First-principles data

When xenotime yttrium phosphate in I4_1/amd is calculated with PBEsol, the volume is 11.9 A^3/atom. Experimentally, it has a volume of 11.90 Å³/atom (diffraction). We ran PBEsol on IGZO in R3m (+1% equibiaxial strain in (10-10), other strain components zero) and found that its strain energy E_s is 2.002 meV/atom and its average in-plane normal stress (+ tensile, − compressive) is 3.664 GPa.